Calculated properties

| Crystal | Symmetry | System | experiment | Theory | Remark | Result |
|---|---|---|---|---|---|---|
| Sc5Rh2 | C2/c | (311) surface | - | DFT (r2SCAN) | - | surface formation energy 1.4 J m⁻² |
| yttrium zinc telluride (Y2ZnTe4) | Pnma, #62 | - | - | hybrid DFT (HSE06) | - | computed bandgap 1.7 eV |
| TmLuO2(O2) | P2/m | - | - | r²SCAN+rVV10 | - | ΔHf -3.3 eV atom⁻¹ |
| NbSi2 | Cmcm | - | - | DFT (r2SCAN) | - | total magnetic moment per atom 0.0 μB/atom |
| Mg8Zn8Sn8Ge8AsN31 | P1 | (201) surface | - | DFT (r2SCAN) | may be polar | surface formation energy 1.6 J m⁻² |
| rhodium copper hydride (Rh3CuH) | P-3m1, #164 | - | - | DFT (r2SCAN) | - | shear modulus μ 96 GPa; Young's modulus E 253 GPa |
| potassium hafnium nitride (KHf3N4) | P63/mmc, #194 | - | - | r²SCAN+rVV10 | - | shear modulus μ 104 GPa; Young's modulus E 258 GPa |
| Nb3Os2Ir3 | P42/n | - | - | DFT (r2SCAN) | - | total magnetic moment per atom 0.0 μB/atom |
| Tl4HfS4 | P21/c | - | Tl4HfS4 (P-1): volume 26.25 Å³/atom (296 K, diffraction) | r²SCAN+rVV10 | - | atomic volume 29 Å³/atom |
| tantalum niobium carbide (Ta4NbC5) | P-3m1, #164 | - | - | DFT (r2SCAN) | - | atomic volume 11 Å³/atom |
| lead scandium sulfide (PbSc4S3) | I4/mmm, #139 | - | - | r²SCAN+rVV10 | - | atomic volume 20 Å³/atom |
| HfMn6Sn6 intermetallic | P6/mmm, #191 | (10-11) surface plane | - | DFT (r2SCAN) | - | WF 4.4 eV |
| rubidium scandium carbide (RbSc22C17) | P-1, #2 | - | - | DFT (r2SCAN) | - | total magnetic moment per atom 0.0 μB/atom |
| calcium magnesium telluride (Ca2MgTe3) | Cmc21, #36 | - | - | r²SCAN+rVV10 | - | atomic volume 30 Å³/atom |
| MgIn2SiP4 | Pc, #7 | - | - | hybrid DFT (HSE06) | - | computed lowest direct bandgap 2.05 eV; computed Eg (with SOC) 2.05 eV |
| Cu2NiSn | Pmn21 | (100) surface | - | RPBE | - | RPBE adsorption energy of H -0.29 eV |